Calculated properties

Crystal, Symmetry, System, experiment, Functional, Remark, Result
Gd2Mo4O15, P-1, -, "volume = 15.09 Å³/atom (296 K, diffraction)", r²SCAN, -, volume 15.2 Å³ per atom
Mn2VO5, Pnma, -, -, r²SCAN, -, density 4.14 g/cm³; energy above competing phases 33 meV/atom; cohesive energy 5.45 eV/atom
TiV3, #129, "gap: HSE06, wavelength: 248, period: 100, width: 30, height: 150", -, "PBEsol, with independent particles", -, film's refractive index n at 248 nm 0.91; film's extinction coefficient k at 248 nm 3.39
BaSrAuN, #63, -, -, HSE06, -, calculated least direct gap 0.13 eV
La4O4TeS2(101) slab, #38, -, -, r²SCAN, -, surface energy 0.64 J/m²
YNiIn, P-62m, -, -, "r²SCAN, harmonic", -, top of the phonon spectrum by r2SCAN 212 cm⁻¹; lowest phonon among the waves that double the cell (negative if imaginary) by r2SCAN 53 cm⁻¹; ratio of the lowest phonon gap's upper edge to its lower (1 if there is no gap) by r2SCAN 1.06; root-mean-square displacement of Ni along one axis at 0 K by r2SCAN 0.048 Å; mean frequency of Ni's vibrations by r2SCAN 136 cm⁻¹; mean force constant of Ni by r2SCAN 68 N/m
PbFCl-type neodymium oxychloride, -, -, volume = 18.25 Å³/atom (diffraction), r²SCAN, -, volume 18.6 Å³ per atom
CuBe2GaSe4, #121, -, -, "AMSET without the carriers' screening of phonons (r²SCAN's bands fitted to HSE06's, with spin-orbit coupling)", -, mobility of holes at 600 K by AMSET 28 cm²/(V s); peak power factor with holes at 600 K by AMSET 15.2 μW/(cm K²); Seebeck coefficient with 10¹⁹ holes per cm³ at 600 K by AMSET 390 μV/K; peak figure of merit with holes at 600 K for an assumed lattice 0.55; mobility of holes at 600 K by AMSET along the second-best axis 29 cm²/(V s); rate at which polar phonons scatter holes in the pure crystal at 600 K 84.7 per ps
K2Mg6Pb3, #189, -, -, r²SCAN, -, formation energy -0.13 eV per atom
ReNi2, #71, -, -, r²SCAN, -, net magnetic moment 0.00 μB per atom
La2Pt8As, #123, -, -, r²SCAN, -, net magnetic moment 0.00 μB per atom
Ca2SnO4 (calcium orthostannate), #55, -, -, r²SCAN, -, density 4.79 g/cm³; energy above competing phases -28 meV/atom; cohesive energy 5.40 eV/atom
Sc5O, #15, -, -, r²SCAN, the magnetic order is undecided, largest atomic moment 0.08 μB; magnetisation 0.08 T; size of the spin polarisation at Fermi level 4 %
TiNbAlC, #164, -, -, r²SCAN, -, density 5.25 g/cm³; energy above competing phases 21 meV/atom; cohesive energy 6.28 eV/atom; states at Fermi level 0.26 per eV per atom
Zn4Se3S, #215, -, -, r²SCAN, -, formation energy -0.88 eV per atom
Y3Te3S, I4132, -, -, r²SCAN, -, formation energy -1.81 eV per atom
Mo2O3 (molybdenum(III) oxide), #167, -, -, r²SCAN, without scattering by electrons, lattice thermal conductivity along a at 300 K by the Boltzmann equation in r2SCAN 34.46 W/(m K); lattice thermal conductivity along b at 300 K by the Boltzmann equation in r2SCAN 34.46 W/(m K); lattice thermal conductivity along c at 300 K by the Boltzmann equation in r2SCAN 48.46 W/(m K); mean lattice thermal conductivity with one isotope of each element at 300 K by the Boltzmann equation in r2SCAN 43.78 W/(m K); lattice thermal conductivity in its best direction at 300 K by the Boltzmann equation in r2SCAN 48.46 W/(m K)
BaCdAsF, #129, -, -, HSE06, -, lattice thermal conductivity along a at 300 K by the Boltzmann equation in HSE06 3.25 W/(m K); lattice thermal conductivity along b at 300 K by the Boltzmann equation in HSE06 3.25 W/(m K); lattice thermal conductivity along c at 300 K by the Boltzmann equation in HSE06 1.99 W/(m K); free path beyond which half of the heat is carried at 300 K by the Boltzmann equation in HSE06 30.3 nm; mean lattice thermal conductivity with one isotope of each element at 300 K by the Boltzmann equation in HSE06 2.84 W/(m K); share of the heat-carrying phonons' scattering that is by four-phonon collisions at 300 K by the Boltzmann equation in HSE06 7.5 %
delafossite PdCrO2, -, temperature: 1600, -, "PET-OMat, by classical dynamics", -, mean linear thermal expansion from 300 K to 1600 K in dynamics under a universal potential 11.3 10⁻⁶/K
NiCd, #227, -, -, r²SCAN, -, net magnetic moment 0.23 μB per atom
CdInSbTe, #31, -, -, r²SCAN, -, density 5.61 g/cm³; energy above competing phases 16 meV/atom; cohesive energy 2.46 eV/atom
CrF3, R-3c, -, density = 3.8 g/cm³ (288 to 298 K), PBE0, -, calculated least direct gap 6.02 eV; density 3.63 g/cm³; energy above competing phases -206 meV/atom
zinc-blende InP, F-43m, -, "shear modulus = 33 GPa, Young's modulus = 89 GPa", r²SCAN+rVV10, -, shear modulus 34 GPa; Young's modulus 88 GPa
monoclinic Gd2MoO6, -, -, -, Boltzmann equation in r²SCAN, without scattering by spins, ratio of the lattice thermal conductivity in r2SCAN at 300 K in the best direction to that in the worst 1.39; lattice thermal conductivity in r2SCAN at 300 K in the worst direction 2.30 W/(m K); mean lattice thermal conductivity at 300 K by the Boltzmann equation in r2SCAN 2.64 W/(m K)